{"formula": "monoclinic HfTaTe₄", "sg": "P2/m", "case": "atomically thin sheet, layer count 4", "xc": "r²SCAN+D3(BJ)", "nearest-neighbor distance averaged over all atoms [angstrom]": 2.818, "thickness between the outermost atoms [angstrom]": 23.96, "average interlayer spacing [angstrom]": 6.790}
{"formula": "monoclinic ZrSnSe₄", "sg": "C2/m", "case": "atomically thin sheet, layer count 2", "xc": "DFT-LDA", "density of states within about 0.2 eV of the Fermi energy [states/eV per atom]": 0.248}
{"formula": "cubic Cs₄CdPb₃Br₁₂", "sg": "Im-3m", "xc": "r2SCAN meta-GGA", "volumetric mass density [g/cm³]": 4.638, "nearest-neighbor distance averaged over all atoms [angstrom]": 3.122, "a [angstrom]": 11.68, "mean separation ⟨d⟩ between lead and its 6 closest neighbors [angstrom]": 2.958, "mean separation ⟨d⟩ between cadmium and its 6 closest neighbors [angstrom]": 2.805}
{"formula": "rhombohedral HfTaC₂", "sg": "R-3m", "case": "neutral vacancy on the C sublattice (next to 6 Hf), 32-atom host supercell, chemical potentials taken from the elemental phases", "xc": "r2SCAN meta-GGA", "formation enthalpy [eV]": 2.00}
{"formula": "stishovite (SiO₂)", "sg": "P4₂/mnm", "case": "(100) facet, slab thickness = 8.5 Å", "xc": "r2SCAN meta-GGA", "conduction band minimum below the vacuum level [eV]": 3.44, "lab value": "SiO2 (phase not stated): electron affinity 0.9 eV"}
{"formula": "(110) body-centered cubic Li surface", "case": "slab thickness = 7.3 Å", "xc": "BLYP", "density of states within about 0.2 eV of the Fermi energy [states/eV per atom]": 0.534}
{"formula": "(11-20) rhombohedral GeTe surface", "case": "slab thickness = 6.2 Å", "xc": "DFT (PBEsol)", "conduction band minimum below the vacuum level [eV]": 4.38, "lab value": "GeTe (R3m): electron affinity 4.2 eV (2e+20 carriers per cm³, from Al-Al2O3-GeTe junction, tunnelling)"}
{"formula": "orthorhombic NbMoSe₄", "sg": "Pmma", "case": "atomically thin sheet, 1L nanosheet", "xc": "DFT-LDA", "workfunction [eV]": 5.72}
{"formula": "2H-PbI₂", "xc": "PBE+D3(BJ)", "static k value": 16.6, "lab value": "static permittivity 20.8 (at 0.5 to 1 MHz)"}
{"formula": "tetragonal LaRu₂Si₂", "sg": "I4/mmm", "xc": "DFT (PBE)", "density of states within about 0.4 eV of the Fermi energy [states/eV per atom]": 0.490}
{"formula": "InAlS3", "sg": "R-3", "case": "(10-10) surface, 3.7 Å film", "xc": "DFT (PBE)", "VBM depth below vacuum [eV]": 6.35}
{"formula": "monoclinic Nb₄AsN₃", "sg": "C2", "xc": "r2SCAN meta-GGA", "average volume per atom [Å^3/atom]": 12.7}
{"formula": "hexagonal InS", "sg": "P6₃/mmc", "xc": "PBE+D3(BJ)", "calculated minimum direct band gap [eV]": 0.812, "lab value": "InS (β, orthorhombic): smallest direct gap 2.58 eV"}
{"formula": "poitevinite (H₂CuSO₅)", "case": "atomically thin sheet, layer count 2", "xc": "r²SCAN+rVV10", "conduction band minimum below the vacuum level [eV]": 6.24}
{"formula": "trigonal ZrZnP", "sg": "P31m", "case": "S substitutional on P (next to 3 Zn and 6 Zr), 1 of 9 replaced", "xc": "DFT (PBE)", "density of states within about 0.4 eV of the Fermi energy [states/eV per atom]": 0.589}
{"formula": "cubic Mo₆PtAl", "sg": "Pm-3", "case": "neutral vacancy on the Al sublattice, 32-atom host supercell, chemical potentials taken from the elemental phases", "xc": "SevenNet-0 (machine-learned potential)", "formation enthalpy [eV]": 3.15}
{"formula": "(110) CsCl-type RbBr surface", "sg": "Pm-3m", "case": "slab thickness = 17.3 Å", "xc": "PBE+D3", "remark": "doubtful: it includes the strain energy of another functional's geometry", "E_surf [J/m2]": 0.30}
{"formula": "CaCd3", "sg": "Pm-3m", "case": "(111) surface, 5.3 Å film", "xc": "r2SCAN meta-GGA", "remark": "doubtful: it includes the strain energy of another functional's geometry", "E_surf [J/m2]": 0.57}
{"formula": "TaNb3P4", "sg": "Cm", "xc": "DFT-LDA", "remark": "doubtful: it includes the strain energy of another functional's geometry", "enthalpy of formation [eV/atom]": -1.11}
{"formula": "(11-20) rhombohedral LiNbS₃ surface", "sg": "R-3", "case": "slab thickness = 12.3 Å", "xc": "DFT (PBEsol)", "nearest-neighbor distance averaged over all atoms [angstrom]": 2.344, "film thickness (nucleus to nucleus) [angstrom]": 12.23, "smallest interatomic separation [angstrom]": 2.207}
{"formula": "tetragonal SiC₇", "sg": "P-42m", "case": "B substitutional on C (site 1 of 3), +0.8% (001) epitaxial strain, dopant fraction 1/28", "xc": "RPBE+D3", "remark": "doubtful: it includes the strain energy of another functional's geometry", "energy of substitution [eV]": 0.34}
{"formula": "trigonal ZrSeTe", "sg": "P3m1", "case": "neutral vacancy on the Se sublattice, 27-atom host supercell, chemical potentials taken from the elemental phases", "xc": "DFT-LDA", "remark": "doubtful: it includes the strain energy of another functional's geometry", "formation enthalpy [eV]": 3.52}
{"formula": "(100) monoclinic RbGeCl₃ surface", "sg": "P2₁/m", "case": "slab thickness = 21.9 Å", "xc": "DFT (PBEsol)", "calculated minimum direct band gap [eV]": 3.646, "lab value": "bulk RbGeCl3 (P21/m): optical gap 3.9 eV (powder, UV-visible absorption edge)"}
{"formula": "(11-20) 2H-LiNbS₂ surface", "case": "slab thickness = 5.0 Å", "xc": "DFT (PBEsol)", "nearest-neighbor distance averaged over all atoms [angstrom]": 2.409, "film thickness (nucleus to nucleus) [angstrom]": 3.647, "smallest interatomic separation [angstrom]": 2.335}
{"formula": "(110) tetragonal TaWMo surface", "sg": "I4mm", "case": "slab thickness = 4.5 Å", "xc": "MACE-MPA-0 (machine-learned potential)", "E_surf [J/m2]": 2.81}
{"formula": "BiSbSeTe2", "sg": "R3m", "case": "sheet, 2 layers", "xc": "PBE+D4", "remark": "doubtful", "VBM depth below vacuum [eV]": 4.96}
{"formula": "(110) zircon-type YAsO₄ surface", "case": "slab thickness = 5.0 Å", "xc": "MS2", "remark": "doubtful: it includes the strain energy of another functional's geometry", "E_surf [J/m2]": 0.89}
{"formula": "tetragonal Ba₂HfNbO₆", "sg": "P4/mmm", "case": "neutral O interstitial, 30-atom simulation cell", "xc": "DFT (PBEsol)", "greatest distance moved by any host atom [angstrom]": 1.088}
{"formula": "trigonal Hf₃WAl₂C₂", "sg": "P3m1", "case": "Si substitutional on C (next to 3 Hf and 3 W), 12.5% Si-doped", "xc": "DFT (PBEsol)", "density of states within about 0.4 eV of the Fermi energy [states/eV per atom]": 0.337}
{"formula": "(11-20) CuPt-ordered InGaSb₂ surface", "sg": "R3m", "case": "slab thickness = 6.8 Å", "xc": "PBE+D3", "conduction band minimum below the vacuum level [eV]": 4.44}
{"formula": "face-centered cubic Ru", "case": "Al at a substitutional site, 1 of 27 replaced", "xc": "DFT (PBE)", "energy of substitution [eV]": -0.95}
{"formula": "VSnS4", "sg": "P2/m", "xc": "MACE-MPA-0 (machine-learned potential)", "remark": "doubtful: it includes the strain energy of another functional's geometry", "enthalpy of formation [eV/atom]": -0.51}